Within PBE, As4In5Sb (space group No. 160) is found to have an a-axis lattice constant of 4.441 angstrom and a c-axis lattice parameter of 54.41 angstrom.
Within PBEsol, a sheet of Bi2Sb2Se3Te3 is found to have an a-axis lattice constant of 4.164 angstrom, a lattice constant b of 7.220 angstrom and a thickness between the outermost atoms of 7.388 angstrom.
Within PBEsol, Cu substituting for Ag in Cs2YAgCl6 (space group Fm-3m) (1 in 4) is found to have an a-axis lattice constant of 10.56 angstrom, an average distance from the dopant site to its 6 nearest neighbors of 2.902 angstrom and a change in average atomic volume of -0.109 %.
Within PBE, a substitutional Ge impurity at the As site (Ge_As) in zinc-blende indium(III) arsenide (with 25% germanium) is found to have an a-axis lattice constant of 6.200 angstrom, an average distance from the dopant site to its 4 nearest neighbors of 2.663 angstrom and a change in average atomic volume of 0.664 %.
Within r2SCAN+D3(BJ), Hf3SSe5 (space group No. 156) is found to have an a-axis lattice constant of 3.731 angstrom and a c-axis lattice parameter of 18.46 angstrom.
Ga substituting for Al in Sc2Al (space group P63/mmc) (1 in 12) was studied in r²SCAN, where its a-axis lattice constant equals 4.885 angstrom, its c-axis lattice parameter equals 6.164 angstrom, its average distance from the dopant site to its 11 nearest neighbors equals 3.084 angstrom and its change in average atomic volume equals -0.343 %.
Within PBE, Zr substituting for Hf in HfTiH4 (space group R-3m) (14.3% Zr) is found to have an a-axis lattice constant of 3.301 angstrom, a c-axis lattice parameter of 15.41 angstrom, an average distance from the dopant site to its 8 nearest neighbors of 2.042 angstrom and a change in average atomic volume of 0.426 %.
Within PBE+D3(BJ), Bi3SbTe6 (space group No. 8) is found to have an a-axis lattice constant of 20.23 angstrom, a lattice constant b of 4.349 angstrom, a c-axis lattice parameter of 7.541 angstrom, a density of 7.637 g cm⁻³, a mean distance to the closest neighbouring atom of 3.064 angstrom and a conventional unit cell angle β of 97.11 °.
Within PBEsol, rock-salt MnO (space group Fm-3m) (remark: not the ground state) is found to have an a-axis lattice constant of 4.339 angstrom. In the lab, it shows a = 4.442 Å (rock salt).
A substitutional Na impurity at the Sr site (Na_Sr) in fluorite-type strontium fluoride (1 out of 8) was studied in r²SCAN, where its a-axis lattice constant equals 5.779 angstrom, its average distance from the dopant site to its 8 nearest neighbors equals 2.518 angstrom and its change in average atomic volume equals -0.893 %.
Within PBE, a (110)-oriented film of niobium metal (roughly 12 angstroms thick) is found to have an a-axis lattice constant of 3.305 angstrom, a lattice constant b of 4.674 angstrom, a mean distance to the closest neighbouring atom of 2.792 angstrom and a thickness between the outermost atoms of 9.134 angstrom.
A substitutional Sb impurity at the Ta site (Sb_Ta) in MoS4Ta (space group No. 187) (with 8.33% antimony) was studied in PBE+D3(BJ), where its a-axis lattice constant equals 3.240 angstrom, its c-axis lattice parameter equals 12.03 angstrom, its average distance from the dopant site to its 6 nearest neighbors equals 2.577 angstrom and its change in average atomic volume equals 0.900 %.
Within PBEsol, a substitutional In impurity at the Sn site (In_Sn) in CuF6Sn (space group No. 2) (1 out of 4) is found to have an a-axis lattice constant of 5.129 angstrom, a lattice constant b of 5.160 angstrom, a c-axis lattice parameter of 5.472 angstrom, an average distance from the dopant site to its 6 nearest neighbors of 2.091 angstrom and a change in average atomic volume of -2.384 %.
Within PBEsol, manganese metal (space group No. 225) is found to have an a-axis lattice constant of 3.461 angstrom, a density of 8.805 g cm⁻³, a mean distance to the closest neighbouring atom of 2.447 angstrom and a minimum interatomic distance of 2.447 angstrom. As measured, Mn (I-43m) has a density of 7.43 g/cm³.
Within PBE, a substitutional Ga impurity at the Si site (Ga_Si) (site 1 of 8) in NiPd2Pt5Si8 (space group No. 6) (with 6.25% gallium) is found to have an a-axis lattice constant of 6.023 angstrom, a lattice constant b of 3.566 angstrom, a c-axis lattice parameter of 11.16 angstrom, an average distance from the dopant site to its 8 nearest neighbors of 2.635 angstrom and a change in average atomic volume of 0.362 %.
A substitutional Zn impurity at the Ga site (Zn_Ga) (next to 1 As and 3 Sb) in Al3As4Ga2Sb (space group No. 8) (1 out of 6) was studied in PBEsol, where its a-axis lattice constant equals 7.016 angstrom, its lattice constant b equals 4.053 angstrom, its c-axis lattice parameter equals 16.90 angstrom, its average distance from the dopant site to its 4 nearest neighbors equals 2.515 angstrom and its change in average atomic volume equals -0.648 %.
Mg substituting for Ti (site 2 of 2) in Ti2IrPtSi4 (space group Pm) (1 in 8) was studied in PBEsol, where its a-axis lattice constant equals 4.628 angstrom, its lattice constant b equals 3.845 angstrom, its c-axis lattice parameter equals 6.451 angstrom, its average distance from the dopant site to its 7 nearest neighbors equals 2.637 angstrom and its change in average atomic volume equals 1.140 %.
Within PBE, a substitutional Al impurity at the Si site (Al_Si) (site 2 of 2) in HfO8Si2Zr (space group No. 119) (1 out of 6) is found to have an a-axis lattice constant of 6.657 angstrom, a c-axis lattice parameter of 6.073 angstrom, an average distance from the dopant site to its 4 nearest neighbors of 1.742 angstrom and a change in average atomic volume of 1.175 %.
Within PBE+D3(BJ), a substitutional Bi impurity at the Se site (Bi_Se) in Ga4S2SeTe (space group No. 156) (1 out of 4) is found to have an a-axis lattice constant of 3.771 angstrom, a c-axis lattice parameter of 16.07 angstrom, an average distance from the dopant site to its 3 nearest neighbors of 2.739 angstrom and a change in average atomic volume of 1.175 %.
Within r²SCAN, Ge substituting for As (8-fold site) in Hf2SiAs3 (space group P-4m2) (1 in 12) is found to have an a-axis lattice constant of 3.633 angstrom, a c-axis lattice parameter of 8.186 angstrom, an average distance from the dopant site to its 8 nearest neighbors of 2.686 angstrom and a change in average atomic volume of -0.273 %.
Within PBEsol, a substitutional F impurity at the O site (F_O) (4-fold site) in hexagonal GaInO3 (space group No. 194) (with 16.7% fluorine) is found to have an a-axis lattice constant of 3.346 angstrom, a c-axis lattice parameter of 12.70 angstrom, an average distance from the dopant site to its 4 nearest neighbors of 2.359 angstrom and a change in average atomic volume of 6.413 %.
CGe5Si2 (space group No. 156) was studied in PBEsol, where its a-axis lattice constant equals 3.769 angstrom, its c-axis lattice parameter equals 12.52 angstrom, its density equals 4.648 g cm⁻³, its mean distance to the closest neighbouring atom equals 2.262 angstrom and its minimum interatomic distance equals 2.022 angstrom.
Within rev-vdW-DF2, chromium sulfur bromide (space group No. 59) is found to have an a-axis lattice constant of 3.522 angstrom, a lattice constant b of 4.708 angstrom, a c-axis lattice parameter of 7.978 angstrom, a density of 4.117 g cm⁻³, a mean distance to the closest neighbouring atom of 2.422 angstrom and a mean interlayer distance of 7.978 angstrom. In the lab, it shows a = 3.503, b = 4.763, c = 7.963 Å (single crystal, 294 K, single-crystal X-ray diffraction, on the paper's own axes) and a density of 4.148 g/cm³ (single crystal, 100 K, X-ray density, single-crystal X-ray diffraction).
CdFeO2 (space group No. 166) was studied in PBE, where its a-axis lattice constant equals 3.134 angstrom and its c-axis lattice parameter equals 16.74 angstrom.
CN2Nb2Zr (space group No. 139) was studied in PBEsol, where its a-axis lattice constant equals 3.171 angstrom and its c-axis lattice parameter equals 13.32 angstrom.
I substituting for S in Cd2SSe (space group P-4m2) (1 in 8) was studied in r²SCAN, where its a-axis lattice constant equals 4.302 angstrom, its c-axis lattice parameter equals 6.064 angstrom, its average distance from the dopant site to its 4 nearest neighbors equals 3.036 angstrom and its change in average atomic volume equals 3.680 %.
Within PBEsol, Sb2Se25 (space group C2) (middle pair) is found to have an a-axis lattice constant of 12.77 angstrom, a lattice constant b of 12.43 angstrom, a c-axis lattice parameter of 8.538 angstrom and a shortest Sb···Sb pair distance d_min of 4.110 angstrom.
A substitutional Ta impurity at the Nb site (Ta_Nb) in WC-type niobium mononitride (space group No. 187) (with 25% tantalum) was studied in PBE, where its a-axis lattice constant equals 2.958 angstrom, its c-axis lattice parameter equals 2.886 angstrom, its average distance from the dopant site to its 6 nearest neighbors equals 2.229 angstrom and its change in average atomic volume equals 0.055 %.
Within PBE, a substitutional vanadium impurity at the Nb site in niobium dioxide (space group No. 88) (1 out of 8) is found to have an a-axis lattice constant of 9.693 angstrom, a c-axis lattice parameter of 6.031 angstrom, an average distance from the dopant site to its 6 nearest neighbors of 2.064 angstrom and a change in average atomic volume of -0.607 %.
A substitutional B impurity at the C site (B_C) in CHfNTi (space group No. 166) (with 25% boron) was studied in PBEsol, where its a-axis lattice constant equals 3.134 angstrom, its c-axis lattice parameter equals 30.77 angstrom, its average distance from the dopant site to its 6 nearest neighbors equals 2.285 angstrom and its change in average atomic volume equals 1.396 %.
smithsonite (zinc carbonate) was studied in r²SCAN, where its a-axis lattice constant equals 4.650 angstrom and its c-axis lattice parameter equals 14.96 angstrom. Measurements on it find a = 4.653 Å (smithsonite).
Ga2AlP2As (space group P3m1) was studied in PBEsol, where its a-axis lattice constant equals 3.903 angstrom, its c-axis lattice parameter equals 9.567 angstrom, its density equals 3.991 g cm⁻³, its mean distance to the closest neighbouring atom equals 2.371 angstrom and its minimum interatomic distance equals 2.350 angstrom.